Calculated properties

When Lu3BiMo2O12 in P21/c (temperature: 300) is calculated with Boltzmann equation in PET-MAD, on a structure that the potential relaxed and DFT didn't, the average phonon thermal conductivity at 300 K from Boltzmann transport with an ML potential is 1.24 W/(m K), the lattice contribution to the thermal conductivity at 300 K, maximum over all directions (Boltzmann transport, machine-learnt potential) is 1.41 W/(m K), the lattice contribution to the thermal conductivity at 300 K, minimized over direction (Boltzmann equation, ML interatomic potential) is 1.07 W/(m K), the lattice thermal conductivity anisotropy ratio κ_max/κ_min at 300 K (BTE, machine-learned potential) is 1.32, the Tr(κ_L)/3 of the isotope-pure crystal at 300 K from the phonon Boltzmann equation with an ML interatomic potential is 1.24 W/(m K) and the average phonon linewidth as a percentage of frequency at 300 K from a BTE calculation with a machine learning potential (MLP) is 4.26 %. We ran DFT-r2SCAN on La₂IrTe in R3̄m and found that its avg. imaginary dielectric constant from band-to-band transitions (800–2500 nm) is 5.7, its mean absorption cross section per unit volume of a small sphere in water at wavelengths from 700 to 1350 nm is 6.9 μm² per μm³ and its mean absorption cross section per unit volume of a small sphere in water at wavelengths from 400 to 700 nm is 8.0 μm² per μm³. We ran r2SCANh on Au4SiO8 in P-4m2 and found that its calculated E_g (direct) is 1.69 eV, its calculated band-gap energy (incl. SOC) is 1.73 eV, its ρ is 8.72 g/cc and its formation energy with respect to competing phases is 194 meV atom⁻¹. In the lab, Ca2SnO4 (Pbam) shows a volume of 13.02 Å³/atom (diffraction). We ran DFT-r2SCAN on Ca₂SnO₄ in Pbam and found that its V/N is 13.0 A^3/atom.